Computed values

We ran r2SCAN on Al$_5$Y$_9$S$_{21}$ (space group R3) and found that its electronic contribution to the dielectric constant is 6.20, its frequency of the lowest-lying optic mode at the zone centre is 61 1/cm, its highest optical phonon frequency for q → 0 including the nonanalytic term is 508 1/cm and its mean polar phonon frequency is 173 1/cm.
We ran r2SCAN on Ti$_6$CO$_2$ (space group P$\bar{3}$1m) and found that its calculated band gap E$_g$ is 0.00 eV.
When In$_3$Se$_4$ (0001) (space group R$\bar{3}$m) is calculated with r²SCAN+rVV10, the surface energy per unit area is 0.14 J m⁻².
We ran r2SCAN on ordered Y$_5$Ge$_{1.5}$Si$_{1.5}$ (space group P$\bar{6}$2m) and found that its G-modulus is 56 GPa and its elastic modulus (E) is 135 GPa.
When Ti$_4$SiC$_2$ (112) (space group Cmcm) is calculated with r2SCAN, the surface energy per unit area is 2.34 J m⁻².
When Pd3Ti (P63/mmc) is measured, the formation enthalpy is -260 kJ/mol (powder, direct synthesis calorimetry). We ran r2SCAN on L12 Pd$_3$Ti (space group Pm$\bar{3}$m) and found that its ΔE$_f$ is -0.65 eV atom⁻¹.
When GaCuSeS (I-42d) is measured, the optical gap is 1.92 eV (absorption). We ran HSE06 on GaCuSeS (space group Cc) and found that its calculated minimum direct energy gap is 1.74 eV and its calculated band gap in the presence of spin-orbit coupling is 1.72 eV.
When Cu2Ga2Te3S (space group C2) is calculated with strained cells' levels (r²SCAN, without spin-orbit coupling), the hole deformation potential Ξ$_h$ is 2.2 eV.
When scheelite-type yttrium orthovanadate is calculated with a photodiode's simulation (drift-diffusion, with HSE06's gap and AMSET on r²SCAN's bands), the PD bandwidth is 1.40 GHz, the bandwidth-efficiency product is 1.40 GHz, the saturation current density J$_{sat}$ is 248.5 A/cm² and the quantum efficiency η at λ = 193 nm is 100 %.
When the (11-23) surface of GeSb3Te6 (space group R3) is calculated with r²SCAN+rVV10, the surface energy per unit area is 0.27 J m⁻².
We ran r2SCAN on Na2Sr4N (space group I41/amd) and found that its G-modulus is 11 GPa and its elastic modulus (E) is 27 GPa.
We ran linear response in r²SCAN on Pd$_4$K$_2$P$_3$ (space group I$\bar{4}$m2) and found that its λ$_e$-ph is 1.49.
We ran r²SCAN0 on Ta$_2$AlO$_6$ (space group Cmmm) (remark: without LO-TO splitting) and found that its highest Γ-point phonon frequency is 903 1/cm.
When Hg$_4$Na$_6$Cs (space group P$\bar{6}$m2) is calculated with r2SCAN, the transparency bandwidth above the lowest plasmon energy is 0.29 eV, the width of the photon-energy range with indefinite permittivity is 0.00 eV, the C* (CIE L*C*h) is 4, the L* is 89, the colour coordinate a* is -2 and the b* value is 4.
We ran r2SCAN on MnTiSe4 (space group P2/m) and found that its density is 5.07 g/cm^3, its E$_{compound}$ − E$_{competing}$ phases is 25 meV atom⁻¹, its atomization energy per atom is 3.97 eV atom⁻¹ and its electronic density of states at the Fermi level N(E$_F$) is 0.27 per eV per atom.
We ran r2SCAN on MnGe$_2$Se$_4$ (space group R$\bar{3}$m) and found that its bulk modulus B$_0$ is 33 GPa.